DFT results

gamma-triphosphorus pentanitride / PBEsol (remark: doubtful) / reciprocal of the direction-averaged inverse hole effective mass: 1.002 m_e
rhombohedral C₃Si₅ [R3m] / PET-OMAD-S (machine-learned potential) / atomic volume: 12.3 Å³ per atom
trigonal WSiC₂ [P3m1], (101̄0)-plane biaxial strain: +2.4%, cell clamped out of plane / PBE / D(E) averaged from about 0.2 eV below to about 0.2 eV above EF: 0.369 states/eV per atom / E_strained − E_unstrained: 22.68 meV per atom / average in-plane stress (σxx + σyy)/2 (tensile > 0): 12.38 GPa
GeSb₂SeTe₃, sheet / GLLB-SC / calculated band gap Eg: 0.57 eV
tetragonal ordered PbZr₀.₅Ti₀.₅O₃ [P4mm] / LDA / atomic volume: 13.1 Å³ per atom
Nb2S5 [Cmmm] / SCAN / D(E) averaged from about 0.2 eV below to about 0.2 eV above EF: 0.535 states/eV per atom
trigonal ordered Hg₀.₂₅Zn₀.₇₅Se₀.₅Te₀.₅ [P3m1] / PET-OMAD-S (machine-learned potential) (remark: without LO-TO splitting) / highest phonon wavenumber at q = 0 (without LO–TO splitting): 214 1/cm
4H-ZnS [P63mc], +1.6% biaxial strain in the (0001) plane / Stillinger-Weber (force field) / E_strained − E_unstrained: 2.888 meV per atom / average in-plane stress (σxx + σyy)/2 (tensile > 0): 1.467 GPa
rhombohedral Ti₂CoMgO₆ [R3] / PBE / length of lattice vector a: 5.093 angstrom / c: 14.00 angstrom / density ρ: 4.356 g/cc / average nearest-neighbor distance: 1.919 angstrom / shortest center-to-vertex distance in the O coordination polyhedron: 1.881 angstrom / distance from O to its farthest first-shell neighbor: 2.181 angstrom
trigonal MoV₂TiN₄ [P3̄m1], ordered, space group P3̄m1, 9% unlike pairs / PBEsol / atomic volume: 9.0 Å³ per atom
T1-phase NaNbO3 [Cmcm] / PBEsol / atomic volume: 11.8 Å³ per atom; vs experiment: NaNbO3 (Pbcm): volume = 11.88 Å³/atom (diffraction)
zinc telluride (ZnTe) / HSE06+D3(BJ) / calculated lowest direct bandgap: 2.281 eV; vs experiment: band gap = 2.25 eV (zinc blende)
orthorhombic Ga₅Cu₃Gd₂ [Ibam] / PBE+U / total magnetic moment per atom: 0.00 μB per atom
CsCl-type TiRu / r2SCAN / atomic volume: 14.4 Å³ per atom; vs experiment: volume = 14.42 Å³/atom (diffraction)
Ta6NbC7 [Immm], -0.5% biaxial strain in the (001) plane / r2SCAN / D(E) averaged from about 0.4 eV below to about 0.4 eV above EF: 0.305 states/eV per atom / E_strained − E_unstrained: 1.275 meV per atom / average in-plane stress (σxx + σyy)/2 (tensile > 0): -3.655 GPa
LaBiAl2O6 [I-42m] / LDA / CBM effective mass: 0.27 m_e